At the SOGGA level, LiCuAl2O4 in R-3m (1 + 1 superlattice) shows a cell volume per atom of 9.8 A^3/atom.
At the DFT (PBEsol) level, chalcopyrite MgSiP₂ in I-42d shows a theoretical Eg of 1.15 eV. When it is measured, the band gap is 2.34 eV (chalcopyrite, UV-vis-NIR transmittance).
According to DFT (r2SCAN), Hg₄SSeTe₂ in P3m1 has a lowest zone-center optical phonon frequency (negative if imaginary) of 14.87 cm^-1.
According to GAM, Rh₃Ir in Pm-3m (+3% axial strain in the [001] direction) has a cell volume per atom of 14.4 A^3/atom.
According to rVV10, Au₂Al₂Se₃S in Pm has a cell volume per atom of 25.4 A^3/atom.
At the hybrid DFT (HSE06) level, BaY₂O₂ in I4/mmm shows a formation energy of -2.43 eV per atom.
At the PET-MAD-S 1.6 (machine-learned potential) level, GeSi₅ in Imm2 (-0.75% axial strain in the [010] direction) shows a cell volume per atom of 20.5 A^3/atom.
According to PET-MAD-S 1.6 (machine-learned potential), ZnSnPAs in I2₁2₁2₁ (remark: without LO-TO splitting) has a highest optical phonon frequency at Γ of 320 cm^-1.
At the PET-OMAD-S (machine-learned potential) level, ScRhCuSi in F-43m shows a VRH shear modulus G of 16.66 GPa, a Hill Young's modulus EH of 48.27 GPa, a stiffness matrix element C11 of 169.7 GPa, a stiffness matrix element C12 of 151.4 GPa, a stiffness matrix element C44 of 24.84 GPa and a Poisson's ratio (Hill) of 0.449.
At the r²SCAN+rVV10 level, PdGeS4 in P2/m (at 2 GPa) shows an a-axis lattice constant of 5.932 Å, a b-axis length of 3.425 Å, a c-axis length of 5.849 Å, a density of 4.551 g/cm3, an average nearest-neighbor distance of 2.369 Å and a shortest Pd nearest-neighbour distance of 2.370 Å.
At the PBEsol+D3 level, Al₃NP₂ in P-4m2 shows a theoretical Eg of 0.34 eV.
According to PET-OMat-S+D3(BJ) (machine-learned potential), RbHS in Cmcm has a cell volume per atom of 25.1 A^3/atom.
According to DFT (PBEsol), BaTl2S2Se2 in Cccm has a mh* (harmonic average over directions) of 0.607 m_0, a VRH shear modulus G of 14.66 GPa, a Hill Young's modulus EH of 37.73 GPa, a Poisson's ratio (Hill) of 0.287 and a polycrystalline longitudinal sound velocity of 2.826 km s⁻¹.
According to DFT (r2SCAN), Hf₂V₂CN₃ in Pmm2 has a total magnetic moment per atom of 0.44 μB/atom.
According to DFT (LDA), ordered MgAl₁.₅In₁.₅ in C222 has a cell volume per atom of 20.0 A^3/atom.
According to DFT (LDA), CoAsTe in Pmn2₁ has a DOS within ~0.2 eV of EF of 0.304 states/eV per atom.